We ran DFT (r2SCAN) on FeAl (space group Pm-3m, No. 221) (ISPIN = 1) and found that its volume is 11 Å³ per atom. In experiments on FeAl (Pm-3m), the volume is 12.32 Å³/atom (diffraction).